r²SCAN run on CrTaO4 (I41md) finished: magnetic moment per atom = 0.5 Bohr magnetons per atom
PBE run on L12 PdCu3, initial symmetry P4/mmm, configuration 2 finished: V/N = 13 A^3/atom; vs experiment: volume 12.56 Å³/atom (diffraction)
PBEsol run on ZrNbMoN3 (P2_1/m), under uniaxial strain of +1% in the [001] direction finished: V/N = 11 A^3/atom
LDA run on hexagonal WN (P-6m2), -1% equibiaxial strain in (0001) (remark: without LO-TO splitting) finished: ω_max(Γ) = 509 1/cm
LDA run on CdZn6Se2Te5 (R3m) finished: V/N = 27 A^3/atom
PET-OMat-S (machine-learned potential) run on Ti2Ru2CN (I-4m2) finished: V/N = 12 A^3/atom
MACE-MPA-0 (machine-learned potential) run on Pr2MnN2Cl2 (I4/mmm) finished: softest optical mode frequency at q = 0 (negative if unstable) = 78.64 1/cm
PET-OMat-S (machine-learned potential) run on Co3PtNiSi5 (P4mm) (remark: without LO-TO splitting) finished: ω_max(Γ) = 353 1/cm